Simulation summary

1. Ti₂AlN MAX phase: r2SCAN volume 13.1 Å³ per atom
2. ordered SrSe₀.₂₅S₀.₇₅ (Pm-3m, cubic): PET-OMAD-S (machine-learned potential) volume 27.4 Å³ per atom
3. NaMgAs (P4/nmm, tetragonal): LDA volume 21.8 Å³ per atom; vs lab value: volume 23.18 Å³/atom (diffraction)
4. LaPb3 (Pm-3m): LDA volume 28.1 Å³ per atom; vs lab value: volume 29.52 Å³/atom (diffraction)
5. alpha-MoB2 (P6/mmm), at 20 GPa: PET-OMAD-S (machine-learned potential) volume 8.1 Å³ per atom; vs lab value: MoB2 (P6/mmm) at ambient pressure: volume 8.27 Å³/atom (diffraction)
6. CsCl-type MgTl: RPBE volume 26.8 Å³ per atom; vs lab value: volume 23.88 Å³/atom (diffraction)
7. GaB₂N₂P (I-4m2, tetragonal), (001) biaxial strain, ε = +2.4%: r2SCAN volume 10.0 Å³ per atom
8. GaAlP2 (P3m1), -2% uniaxial strain along [0001]: GFN1-xTB (tight binding) volume 21.7 Å³ per atom
9. rutile magnesium fluoride (P4₂/mnm, tetragonal), at 2 GPa: PBE volume 11.4 Å³ per atom; vs lab value: MgF2 (P42/mnm) at ambient pressure: volume 10.87 Å³/atom (diffraction)
10. indium phosphide: PBEsol volume 25.3 Å³ per atom; vs lab value: volume 25.41 Å³/atom (diffraction)
11. rock-salt NbC (Fm-3m), at 2 GPa: PET-OMAD-S (machine-learned potential) volume 10.9 Å³ per atom; vs lab value: NbC (Fm-3m) at ambient pressure: volume 11.16 Å³/atom (diffraction)
12. HfTi₂N₃ (I4/mmm, tetragonal): LDA volume 9.9 Å³ per atom
13. zinc oxide: PET-MAD-S 1.6 (machine-learned potential) volume 11.8 Å³ per atom; vs lab value: volume 11.80 Å³/atom (diffraction)
14. A15 V₃Sb (Pm-3n, cubic): rev-vdW-DF2 volume 14.7 Å³ per atom; vs lab value: volume 14.71 Å³/atom (diffraction)
15. 3C-SiC (F-43m), +2% uniaxial strain along [001]: PBE volume 10.6 Å³ per atom; vs lab value: unstrained SiC (F-43m): volume 10.35 Å³/atom (diffraction)
16. ordered Ge₀.₅Si₀.₅C (P-4m2, tetragonal), (100) biaxial strain, ε = +1%: PBEsol volume 11.3 Å³ per atom